First-principles data

| compound | symmetry | case | method | remark | result | observed |
|---|---|---|---|---|---|---|
| TiW2NbSi4 | Pmm2 | uniaxially strained by +0.8% along [100] | PET-OMat-S (machine-learned potential) | - | mean atomic volume 15.3 A^3/atom | - |
| SrZn2N2 | P2/m | +1.6% uniaxial strain along [100] | optB88-vdW | - | electronic DOS in a window of about ±0.2 eV centered on the Fermi energy 0.217 states/eV per atom; energy difference ΔE with respect to the unstrained lattice 1.050 meV atom⁻¹; axial stress under uniaxial loading (tensile positive) 1.424 GPa | - |
| Cu2SSe | P3m1 | at 15 GPa | DFT (PBEsol) | - | mean atomic volume 15.8 A^3/atom | - |
| CeFeCoGe2 | I-4m2 | +2% biaxial strain in the (001) plane, other dimensions held | DFT (PBEsol) | - | ⟨dNN⟩ 2.510 Å; distance from cerium to the closest atom in its first coordination shell 3.169 Å; maximum first-shell bond length around cerium 3.206 Å | - |
| IrCu3Al8 | C222 | (010)-plane biaxial strain: -3% | DFT (PBE) | - | mean atomic volume 14.7 A^3/atom | - |
| AlN (aluminium nitride) | - | two-dimensional crystal | DFT (PBEsol) | - | electron effective mass 0.49 m0 | - |
| SnAl7 | P4/mmm | - | DFT (PBE) | - | lowest optical phonon frequency at Γ (imaginary shown as negative) 74.88 cm-1 | - |
| FeCo3 | P4/mmm | +2% biaxial strain in the (001) plane | r2SCAN meta-GGA | - | magnetic moment per atom 2.03 μB per atom | - |
| HfSiC2 | P63mc | - | DFT (PBE) | without LO-TO splitting | maximum zone-center phonon frequency (no LO-TO splitting) 824 cm-1 | - |
| Pt4Ni2Ge3 | Amm2 | +1% uniaxial strain along [001], other dimensions held | DFT (PBEsol) | doubtful | electronic DOS in a window of about ±0.2 eV centered on the Fermi energy 0.277 states/eV per atom | - |
| WNb3 | P4/mmm | (100)-plane biaxial strain: +0.8% | PET-OMat-S (machine-learned potential) | - | lowest optical phonon frequency at Γ (imaginary shown as negative) 130.4 cm-1 | - |
| B2 ScRu | - | pressure: 12 GPa | TPSS | - | mean atomic volume 15.2 A^3/atom | ScRu (Pm-3m) at ambient pressure: volume 16.43 Å³/atom (diffraction) |
| Al2AsSb | R3m | - | DFT (PBE) | - | theoretical density 3.891 g/cm^3; ⟨dNN⟩ 2.540 Å; lattice parameter along the a axis 4.226 Å; lattice parameter c 20.75 Å; average of the 4 shortest interatomic distances from the Al site 2.592 Å | - |
| Li2PbO2 | C2/c | - | WC | - | θD^el 199.3 K | - |
| SrPbTi2O6 | Pmm2 | +1.2% uniaxial strain along [010] | DFT (PBE) | - | energy difference ΔE with respect to the unstrained lattice 0.795 meV atom⁻¹; axial stress under uniaxial loading (tensile positive) 1.372 GPa | - |
| KFeCr2O8 | C2/m | (001)-plane biaxial strain: -2% | DFT (PBE) | doubtful | directional harmonic mean hole mass ⟨1/mh*⟩⁻¹ 2.717 m0 | - |